With DFT (PBE), we obtain for orthorhombic Ag₃Cu₃Bi₂ (Pmm2) (+1.5% biaxial strain in the (001) plane) a cell length a of 4.529 angstrom, a unit cell dimension b of 5.892 angstrom, a cell length c of 5.749 angstrom, a D_calc of 10.09 g/cc, an average nearest-neighbor distance ⟨dNN⟩ of 2.746 angstrom and a min. Ag–1NN distance of 2.731 angstrom.
With DFT (PBEsol), we obtain for ZnBiF6 (R-3) (+2.4% uniaxial strain along [0001]) a cell length a of 5.504 angstrom, a cell length c of 14.69 angstrom, a D_calc of 5.019 g/cc, an average nearest-neighbor distance ⟨dNN⟩ of 2.016 angstrom, a min. F–1NN distance of 1.996 angstrom and a distance from fluorine to the furthest atom in its first coordination sphere of 2.153 angstrom.
Calculations on A7 antimony (+0.75% biaxial strain in the (0001) plane) with DFT (PBEsol) yield a cell length a of 4.357 angstrom, a cell length c of 10.95 angstrom, a D_calc of 6.738 g/cc, an average nearest-neighbor distance ⟨dNN⟩ of 2.942 angstrom, a min. Sb–1NN distance of 2.942 angstrom and a distance from antimony to the furthest atom in its first coordination sphere of 3.293 angstrom. Experimentally, unstrained Sb (A7, R-3m) has a = 4.307, c = 11.273 Å (299 K). Experimentally, unstrained Sb (hexagonal, R-3m) has a density of 6.69 g/cm³ (293 K).
With r2SCAN meta-GGA, we obtain for trigonal AuCuSn₂ (P3m1) a cell length a of 4.256 angstrom, a cell length c of 15.87 angstrom, a D_calc of 9.964 g/cc, an average nearest-neighbor distance ⟨dNN⟩ of 2.663 angstrom, a min. Sn–1NN distance of 2.735 angstrom and a distance from tin to the furthest atom in its first coordination sphere of 2.849 angstrom.
Calculations on tetragonal niobium phosphide (I4₁md) (+0.75% biaxial strain in the (110) plane) with DFT (PBEsol) yield a cell length a of 3.325 angstrom, a cell length c of 11.39 angstrom, a D_calc of 6.539 g/cc, an average nearest-neighbor distance ⟨dNN⟩ of 2.521 angstrom, a min. P–1NN distance of 2.521 angstrom and a distance from phosphorus to the furthest atom in its first coordination sphere of 2.544 angstrom. When unstrained NbP (I41md) is measured, a = 3.332 Å. When unstrained NbP (tetragonal, I41md) is measured, the density is 6.5 g/cm³ (298 K).
With DFT (PBE), we obtain for HfSiO4 (Cmmm) (-2.4% biaxial strain in the (100) plane) a cell length a of 6.454 angstrom, a unit cell dimension b of 6.406 angstrom, a cell length c of 2.900 angstrom, a D_calc of 7.495 g/cc, an average nearest-neighbor distance ⟨dNN⟩ of 1.853 angstrom and a min. Si–1NN distance of 1.795 angstrom. In experiments on unstrained HfSiO4 (hafnon, I41/amd), the density is 6.97 g/cm³ (calculated from X-ray cell, synthetic).
With rev-vdW-DF2, we obtain for rhombohedral GeSi₂C₂ (R3m) a cell length a of 2.895 angstrom, a cell length c of 52.53 angstrom, a D_calc of 3.993 g/cc and an average nearest-neighbor distance ⟨dNN⟩ of 1.960 angstrom.
Calculations on orthorhombic CaYb (Pmmn) (-1.5% uniaxial strain along [100]) with DFT (PBEsol) yield a cell length a of 3.736 angstrom, a unit cell dimension b of 5.469 angstrom, a cell length c of 15.14 angstrom, a D_calc of 4.576 g/cc, an average nearest-neighbor distance ⟨dNN⟩ of 3.736 angstrom and a min. Ca–1NN distance of 3.736 angstrom.
With DFT (PBEsol), we obtain for double perovskite Cs₂CuInBr₆ (at 1.5 GPa) a cell length a of 10.52 angstrom, a D_calc of 5.269 g/cc, an average nearest-neighbor distance ⟨dNN⟩ of 2.807 angstrom and an average Cu-site bond length (6 nearest neighbors) of 2.561 angstrom.
With r2SCAN meta-GGA, we obtain for trigonal Ag₂CuSn (P3m1) (at 20 GPa) a cell length a of 2.896 angstrom, a cell length c of 8.554 angstrom, a D_calc of 10.64 g/cc, an average nearest-neighbor distance ⟨dNN⟩ of 2.637 angstrom, a min. Sn–1NN distance of 2.637 angstrom and a distance from tin to the furthest atom in its first coordination sphere of 2.896 angstrom.
Calculations on orthorhombic Sr₂HfTiO₆ (Amm2) (+1% biaxial strain in the (001) plane) with DFT (PBEsol) yield a cell length a of 7.999 angstrom, a unit cell dimension b of 5.752 angstrom, a cell length c of 5.694 angstrom, a D_calc of 6.307 g/cc, an average nearest-neighbor distance ⟨dNN⟩ of 2.079 angstrom and a min. Ti–1NN distance of 1.866 angstrom.
Calculations on orthorhombic NiGe (Pnma) with DFT (PBEsol) yield a cell length a of 5.315 angstrom, a unit cell dimension b of 3.439 angstrom, a cell length c of 5.730 angstrom, a D_calc of 8.329 g/cc, an average nearest-neighbor distance ⟨dNN⟩ of 2.322 angstrom and a min. Ni–1NN distance of 2.322 angstrom. Experiment gives it a = 5.4, b = 3.45, c = 5.85 Å (powder, X-ray diffraction, on the paper's own axes).